Computed values

[DFT (PBEsol)] ZrSiC2 [P63mc, No. 186]: B_0 = 166 GPa
[r2SCAN meta-GGA] GeSiO4 [F-43m, No. 216]: B_0 = 144 GPa
[PET-MAD-S 1.6 (machine-learned potential)] Al2InAs3 [P3m1, No. 156]: B_0 = 63 GPa
[PET-OMat-S (machine-learned potential)] Zr5HfN6 [Pmmm]: B_0 = 239 GPa
[revPBE] L12 FePd3: B_0 = 165 GPa; vs expt.: bulk modulus = 188 GPa (atomically ordered cubic (Cu3Au type), single crystal, high-pressure single-crystal neutron diffraction)
[DFT (PBEsol)] ZnMg3O4 [R-3m, No. 166]: B_0 = 167 GPa
[DFT (PBE)] strontium zinc oxide [P4/mmm, No. 123]: B_0 = 106 GPa
[EAM (force field)] Al7CoTi4 [Imm2, No. 44]: B_0 = 72 GPa
[DFT-LDA] Na2Cd3Te4 [P-43m]: B_0 = 34 GPa
[PET-OMat-S (machine-learned potential)] Ni3Co2Fe [C2/m, No. 12]: B_0 = 191 GPa
[vdW-DF2] zinc-blende aluminum antimonide: B_0 = 40 GPa; vs expt.: bulk modulus = 58.2 GPa (zincblende)
[DFT (PBE)] SnSi3 [P3m1, No. 156]: B_0 = 68 GPa
[PET-OMAD-S (machine-learned potential)] Al2NP [P-4m2]: B_0 = 123 GPa
[rVV10] GeS [Pnma], on the lattice of GeSe: B_0 = 12 GPa; vs expt.: unstrained GeS (alpha-SnS type, Pnma): bulk modulus = 40.7 GPa
[PET-OMAD-S (machine-learned potential)] Ti2NI [P-6m2, No. 187]: B_0 = 128 GPa
[Stillinger-Weber (force field)] CdZn2S2Te [P3m1]: B_0 = 88 GPa
[PET-OMat-S (machine-learned potential)] SnAsGe2 [Pmm2, No. 25]: B_0 = 62 GPa
[AM05] AlGaIn2As4 [P-42m, No. 111]: B_0 = 61 GPa
[GFN1-xTB (tight binding)] gallium phosphide [P63mc, No. 186], on the lattice of InP: B_0 = 29 GPa; vs expt.: unstrained GaP (zincblende, F-43m): bulk modulus = 88.7 GPa
[PBE+D3(BJ)] InAlSe3 [P63/mmc]: B_0 = 64 GPa
[DFT (PBEsol)] Co3ZnC [Pm-3m, No. 221]: B_0 = 248 GPa
[PET-MAD-S 1.6 (machine-learned potential)] Pd6GeSi2 [P-6]: B_0 = 164 GPa
[PET-OMat-S+D3(BJ) (machine-learned potential)] Ga2PAs [P3m1, No. 156], on the lattice of In2PAs: B_0 = 19 GPa
[DFT (PBE)] CoFe [Pm-3m, No. 221], on the lattice of TiCo: B_0 = 91 GPa; vs expt.: unstrained CoFe (Pm-3m): bulk modulus = 188 GPa (300 K)
[PET-OMat-S (machine-learned potential)] Zn2SSe [P3m1, No. 156]: B_0 = 62 GPa
[MACE-MPA-0 (machine-learned potential)] Pb2SSe [R-3m]: B_0 = 46 GPa
[MACE-MPA-0 (machine-learned potential)] Cd6S2Se3Te [P31m, No. 157]: B_0 = 42 GPa
[DFT (PBEsol)] bcc iron: B_0 = 214 GPa; vs expt.: bulk modulus = 168.3 GPa (bcc)
[PET-OMat-S (machine-learned potential)] MoNi6Si6 [P6/mmm, No. 191]: B_0 = 194 GPa
[MACE-MPA-0 (machine-learned potential)] NbInS4 [I-4, No. 82]: B_0 = 15 GPa
[revPBE+D3(BJ)] magnesium germanium nitride [R3m, No. 160]: B_0 = 131 GPa
[DFT (PBEsol)] NbTaLi2O6 [Pmm2, No. 25]: B_0 = 142 GPa